DFT results

formula	space group	case	theory	remark	calculated band gap E_g [eV]	experiment
V2MnIr9	P4/mmm	-	HSE06	not the ground state	0.00	-
Pb2Cd2SnSe5	R-3m	R-3m order with 0% unlike pairs	HSE06	-	0.86	-
H-type lanthanum pyrosilicate	-	+1.6% uniaxial deformation along [010], cell otherwise fixed	HSE06	-	6.79	-
Ga₂Sc₄N₃P₃	P3m1	-	HSE06	-	0.97	-
ordered CsMgZn₃As₁.₅P₁.₅	C2	C2 site ordering, fraction of unlike pairs = 67%	HSE06	-	1.17	-
TiGe₂O₆	P3̄1m	in the ZrGe₂O₆ lattice	PBEsol	-	1.88	-
ordered W₀.₇₅Mo₀.₂₅Si₂	Cmmm	(010) plane strained biaxially by +3.6%	r2SCAN	-	0.00	-
rhombohedral UCdO₄	-	(0001) plane strained biaxially by +3%	r2SCAN	-	2.22	-
wurtzite aluminum monophosphide	P6₃mc	(0001) plane strained biaxially by -2.25%	GW (G0W0@PBEsol)	-	2.63	unstrained AlP (zinc blende, F-43m): band gap = 2.43 eV (298 K)
HgInTeI	P3m1	(0001) plane strained biaxially by +1.6%	HSE06+D3	-	1.12	-
Ti-Co compound Ti₂Co	I4/mmm	-1.2% [110] uniaxial strain	HSE03	-	0.00	unstrained Ti2Co (Fd-3m): band gap = 0 eV (a metal, no gap)
hafnium zirconium platinum selenide HfZr₂PtSe₈	P2/m	-	HSE06+D3(BJ)	-	1.04	-